When Cu (Fm-3m) is measured, a = 3.615 Å (face-centered cubic, 300 K). Within GGA-PBEsol, Cu [Fm-3m] is found to have a unit-cell parameter a of 3.569 Å.
When SiO2 (amorphous) is measured, the electron affinity is 0.9 eV (298 K). Within GGA-PBE, the (001) surface plane of stishovite (silica) (film 16.2 angstroms in thickness) is found to have a conduction band minimum below the vacuum level of 4.22 eV.
Within GGA-PBEsol, the (11-20) surface plane of ordered AlP0.5As0.5 [R3m] (film 13.8 angstroms in thickness) is found to have a computed direct band gap of 1.177 eV.
A neutral Cu-on-Nb antisite defect (Cu_Nb) in sulvanite copper niobium sulfide [P-43m] (32-atom supercell, elemental reference states) was studied in GGA-PBE (remark: doubtful: it includes the strain energy of another functional's geometry), where its defect formation energy equals 4.81 eV.
A sheet of Sb2Se3 [Pnma] (1 layer) was studied in PBE+D3(BJ), where its avg. NN distance rNN equals 2.711 Å, its out-of-plane distance between the outermost atoms equals 6.207 Å, its unit-cell parameter a equals 3.992 Å and its unit-cell parameter b equals 9.787 Å.
Within DFT-LDA, ordered Sc0.6Ga0.4N [C2/m] is found to have a harmonic average of the effective mass of holes over crystal directions of 0.474 m_e, a modulus of rigidity (Hill average) of 135.9 GPa and a Young's modulus E in the Hill approximation of 339.8 GPa.
Within GGA-PBEsol, the (0001) surface plane of hcp palladium [P63/mmc] (film 9.1 angstroms in thickness) is found to have a mean density of states in a window of roughly ±0.2 eV centred on EF of 2.244 states/eV per atom.
A two-dimensional crystal of α-lead(II) oxide (3 monolayers) was studied in DFT-LDA, where its valence band maximum below the vacuum level equals 4.55 eV.
Within GGA-PBEsol, the (100) surface plane of orthorhombic cobalt monophosphide (film 7.5 angstroms in thickness) is found to have a mean density of states in a window of roughly ±0.2 eV centred on EF of 0.645 states/eV per atom.
The (001) surface of TiO2(B) [C2/m] (18.8 Å film) was studied in r2SCAN meta-GGA, where its avg. NN distance rNN equals 1.856 Å, its slab thickness between the outermost nuclei equals 17.20 Å and its minimum nearest-neighbour distance equals 1.768 Å.
Within r2SCAN meta-GGA, a neutral Ta vacancy (next to 6 P) in Ta2Nb2AsP3 [Cm] (24-atom cell) (remark: doubtful: the moment doesn't fit the electron count, so bands are partly filled on this k-mesh) is found to have a total magnetic moment per cell of 0.583 μB and a maximum site-projected spin moment of 0.089 μB.
Within r2SCAN meta-GGA, the (001) surface plane of CrMoSi2 [P21] (film 14.1 angstroms in thickness) is found to have an avg. NN distance rNN of 2.380 Å, a slab thickness between the outermost nuclei of 12.41 Å and a minimum nearest-neighbour distance of 2.316 Å.
Within PBE+D3(BJ), the (11-20) surface plane of AlGaPSb [P3m1] (film 6.1 angstroms in thickness) is found to have a valence band maximum below the vacuum level of 5.03 eV.
Within PBE+D3(BJ), a (11-20) film of AlBN2 (about 7 Å thick, with Sb for the outermost N) is found to have a conduction band minimum below the vacuum level of 3.87 eV.
A Sb-on-Ge substitution (Sb_Ge) (site 1 of 2) in Si8C5Ge3 [P-4] (substitution level 1/6) was studied in GGA-PBE (remark: doubtful: it includes the strain energy of another functional's geometry), where its ΔE_sub equals 1.54 eV.
Within HSE06@PBE, the (001) surface plane of PbI2 (lead iodide) [P42/mnm] (film 11.8 angstroms in thickness) is found to have a conduction band minimum below the vacuum level of 3.73 eV.
Within EAM (force field), the (0001) surface plane of AlAg [R-3m] (film 9.0 angstroms in thickness) is found to have a surface formation energy of 0.81 J/m2.
Within GGA-PBE, a neutral Pt-on-Na antisite defect (Pt_Na) (15-fold site) in PtRuNa4Sb4 [P-1] (30-atom supercell, elemental reference states) is found to have a defect formation energy of 0.48 eV.
Within r²SCAN+rVV10, In3NAsSb [P1] is found to have a mean density of states in a window of roughly ±0.4 eV centred on EF of 0.120 states/eV per atom.
Bi2P2S3 [C2/m] was studied in AM05 (remark: doubtful: the cells may differ in a second way, such as a distortion that only some of them made, so their differences needn't come from the stated change), where its mean density of states in a window of roughly ±0.4 eV centred on EF equals 0.312 states/eV per atom.
Within DFT-LDA, the (010) surface plane of ordered Mg0.5Zn0.5O [Pmc21] (film 16.8 angstroms in thickness) is found to have a valence band maximum below the vacuum level of 5.48 eV.
A Zn-on-Al substitution (Zn_Al) in AlIn2AsSb2 [P3m1] (substitution level 1/4) was studied in r2SCAN meta-GGA, where its unit-cell parameter a equals 4.392 Å, its cell length c equals 11.02 Å, its average bond length at the dopant site (4 nearest neighbors) equals 2.625 Å and its volume change per atom equals -0.891 %.
A (100)-oriented film of HfSi (hafnium monosilicide) (thickness of about 14 Å, with substitution of the outermost Hf by Zr) was studied in GGA-PBE, where its avg. NN distance rNN equals 2.573 Å, its out-of-plane distance between the outermost atoms equals 12.31 Å and its substituent–host NN distance in the slab equals 2.626 Å.
A neutral As-on-P antisite defect (As_P) (site 2 of 5) in Ga6P5As [P3m1] (36-atom supercell, elemental reference states) was studied in GGA-PBE (remark: doubtful: it includes the strain energy of another functional's geometry), where its defect formation energy equals 0.31 eV.